{"formula": "NaVSe2", "sg": "R-3m, No. 166", "xc": "GGA-PBEsol", "volume [Å³/atom]": 20}
{"formula": "Ta2VC3", "sg": "C2/m", "case": "Immm order", "xc": "PET-OMat-S (machine-learned potential)", "volume [Å³/atom]": 11}
{"formula": "rutile zinc fluoride", "observed": "volume 11.56 Å³/atom (293 K, diffraction)", "xc": "PBEsol+D3", "volume [Å³/atom]": 11}
{"formula": "CdZnBr2I2", "sg": "Pmm2, No. 25", "xc": "PET-OMAD-S+D3(BJ) (machine-learned potential)", "volume [Å³/atom]": 31}
{"formula": "Sn2PtSe6", "sg": "P-3m1, No. 164", "xc": "PET-OMat-S+D3(BJ) (machine-learned potential)", "volume [Å³/atom]": 23}
{"formula": "MnSbS3", "sg": "C2/m", "xc": "rev-vdW-DF2", "volume [Å³/atom]": 21}
{"formula": "CdZn5S6", "sg": "Cm, No. 8", "case": "+1.6% biaxial strain in the (100) plane", "xc": "Stillinger-Weber (force field)", "volume [Å³/atom]": 21}
{"formula": "CuBr-IV", "sg": "P4/nmm", "observed": "CuBr (F-43m): volume 23.03 Å³/atom (diffraction)", "xc": "PBE+D3(BJ)", "volume [Å³/atom]": 21}
{"formula": "LiCr2InF8", "sg": "I422, No. 97", "case": "spins ferromagnetic", "xc": "GGA-PBE", "volume [Å³/atom]": 12}
{"formula": "MnFe2Si", "sg": "R-3m, No. 166", "observed": "MnFe2Si (Fm-3m): volume 10.92 Å³/atom (diffraction)", "xc": "GGA-PBE", "remark": "doubtful", "volume [Å³/atom]": 11}
{"formula": "NbMnB", "sg": "P-62m, No. 189", "xc": "PET-OMat-S (machine-learned potential)", "volume [Å³/atom]": 11}
{"formula": "Li2AsBiO6", "sg": "R3, No. 146", "xc": "GGA-PBEsol", "volume [Å³/atom]": 11}
{"formula": "InVP2Br2", "sg": "P-6m2", "case": "-3% uniaxial strain along [1-100]", "xc": "PBE+D3(BJ)", "volume [Å³/atom]": 23}
{"formula": "TaNSe", "sg": "P21/c", "xc": "GGA-PBE", "volume [Å³/atom]": 15}
{"formula": "RuCoAl", "sg": "I4mm, No. 107", "xc": "GGA-PBEsol", "volume [Å³/atom]": 12}
{"formula": "CoNi3Al4", "sg": "Im-3m, No. 229", "xc": "GGA-PBEsol", "volume [Å³/atom]": 12}